Calculated properties

Q: What does BEEF-vdW give for zinc-blende CdS (F-43m, #216)?
A: The longitudinal sound speed is 3.98 km s⁻¹, the transverse acoustic velocity is 1.90 km s⁻¹ and the Debye temperature θ_D is 210 K.
Experimentally, CdS (P63mc) has a longitudinal speed of sound of 4.47 km/s and a transverse speed of sound of 1.8 km/s (300 K). Experimentally, CdS (wurtzite, P63mc) has a Debye temperature of 215 K (calorimetric, low-temperature limit).

Q: What does vdW-DF-cx give for Ti3SiC2 (P63/mmc)?
A: The volume per atom is 12 A^3/atom.
In the lab, Ti3SiC2 (P63/mmc) shows a volume of 12.06 Å³/atom (diffraction).

Task: estimate the evGW0 result for Li2In2GeSe6 (Cc, #9) (at the r2SCAN+rVV10 geometry).
Answer: computed energy band gap 2.9 eV
As measured, it has a band gap of 2.3 eV.

Q: What does PBE+U give for alpha-NiS (P63/mmc) (remark: in its own antiferromagnetic order)?
A: The net magnetization is 0.0 μ_B/atom.

Task: estimate the revPBE result for rock-salt UN.
Answer: spin contribution to the U magnetic moment 1.13 μ_B
As measured, UN (Fm-3m) has an ordered moment of 0.75 μB (rocksalt, for U, neutron diffraction).

Task: estimate the HSE06 with spin-orbit coupling result for Rb2AgVS4 (Fddd, #70) (at the r2SCAN+rVV10 geometry).
Answer: computed energy band gap 2.4 eV

Q: What does PBE+D3 give for FeSi-type CrSi?
A: The ΔH_f is -0.4 eV atom⁻¹.
As measured, it has a formation enthalpy of -53.3 kJ/mol (298 K, Knudsen effusion mass spectrometry).

Task: estimate the PBE+D3 result for rock-salt YbS (Fm-3m, #225) (remark: the same as without the splitting, since it is a metal in PBE+D3).
Answer: ω_max(Γ) with LO-TO splitting 239 cm^-1
In the lab, YbS (Fm-3m) shows a zone-centre LO phonon of 276 cm⁻¹ (77 K, IR).

Task: estimate the DFT-PBE result for Ba2SmInTe5 (Cmc2_1, #36).
Answer: a 4.604 Å, b-axis length 20.659 Å and cell length c 14.281 Å
Measurements on it find a = 4.535, b = 20.151, c = 14.086 Å (153 K, diffraction, on the paper's own axes).

Task: estimate the B3LYP result for scheelite-type PbWO4.
Answer: bulk modulus B_0 66 GPa
When it is measured, the bulk modulus is 66 GPa (powder, equation of state fitted to measured pressure-volume data).

Task: estimate the DFT-PBE result for LiMgVO4 (Cmcm).
Answer: ε(0) 10
As measured, it has a static permittivity of 9.1 (microwave dielectric measurement).

Q: What does LC-ωPBE give for Pb2O3 (P2_1/c, #14) (at the r2SCAN geometry)?
A: The computed E_g (direct) is 6.82 eV.